Simulation summary

Within DFT (LDA), TiSi2O6 [C222] is found to have an energy of formation of -3.17 eV per atom.

Ga3AlN4 [P-43m] (-0.5% uniaxial strain along [111]) was studied in PET-OMAD-S (machine-learned potential), where its volume equals 11.1 Å³ per atom.

Within DFT-PBEsol, Cs4F2ICl [P4/mbm] is found to have a density of 4.283 g/cm³, a mean distance to the nearest neighbour of 3.044 Å, a lattice constant a of 8.369 Å and a lattice constant c of 8.104 Å.

CoPtPdNi [Pm] (biaxial ε∥ = -0.5%, (001) plane) was studied in DFT-PBEsol, where its net moment equals 0.82 μB per atom.

In3AsSb2 [I4/mmm] (-1.5% biaxial strain in the (001) plane) was studied in DFT-PBE (remark: doubtful: the k-mesh, or the interpolation on it, may be too coarse), where its density of states within about 0.2 eV of the Fermi level equals 0.576 states/eV per atom.

Within DFT-PBE, Cu2NiSe3 [P-6m2] (P = 3 GPa) is found to have a density of states within about 0.4 eV of the Fermi level of 0.642 states/eV per atom, a spin polarisation near the Fermi level of -12.97 % and a largest spin moment on one atom of 0.370 μB.

In the lab, unstrained AlSb (F-43m) shows an electron mass of 0.39 m_e (300 K). B3 aluminium antimonide (uniaxial strain ε = +1% along [111]) was studied in PBE+D3(BJ) (remark: doubtful: the k-points may have missed a band edge, or a crossing of bands), where its mean electron mass equals 0.34 electron masses.

WMnFe4 [P6_3mc] was studied in DFT-PBE (remark: doubtful: it includes the strain energy of another functional's geometry), where its energy of formation equals 0.06 eV per atom.

As measured, TiO2 (P42/mnm) has a volume of 10.41 Å³/atom (diffraction). titanium(IV) oxide (TiO2) [P3_121] was studied in PET-OMat-S (machine-learned potential), where its volume equals 20.2 Å³ per atom.

As measured, CaBr2 (Pnnm) has a = 6.584, b = 6.871, c = 4.342 Å (diffraction, on the paper's own axes). As measured, unstrained CaBr2 (Pnnm) has a density of 3.353 g/cm³ (given as specific gravity). Within DFT-PBEsol, CaCl2-type calcium dibromide (uniaxial strain ε = -0.5% along [010]) is found to have a lattice constant a of 6.525 Å, a lattice constant b of 6.816 Å, a lattice constant c of 4.306 Å, a density of 3.466 g/cm³, a mean distance to the nearest neighbour of 2.870 Å and a shortest distance from Ca to its first shell of neighbours of 2.870 Å.

Within HSE06@PBE, La3ReO8 [Cmcm] is found to have a calculated band gap of 3.40 eV.

AlB2N3 [C2/m] (P = 0.5 GPa) was studied in HSE06@PBE, where its calculated band gap equals 4.42 eV.

Within DFT-PBEsol, tungsten monocarbide (WC) [F-43m] is found to have a density of states at the Fermi level of 0.493 states/eV per atom, a mean Fermi velocity of 4.667 10⁵ m/s and an energy relative to the WC type structure of 771.1 meV/atom.

Within DFT (LDA), a 2D slab of W2VS5Se is found to have a density of states within about 0.2 eV of the Fermi level of 0.428 states/eV per atom and a largest spin moment on one atom of 0.001 μB.

Within DFT (r2SCAN), rock-salt germanium carbide [Fm-3m] is found to have a bulk modulus of 182 GPa.

ordered Mg0.25Zn0.75S [P3m1] (biaxial ε∥ = +3%, (0001) plane) was studied in MACE-MPA-0+D3(BJ) (machine-learned potential), where its volume equals 21.0 Å³ per atom.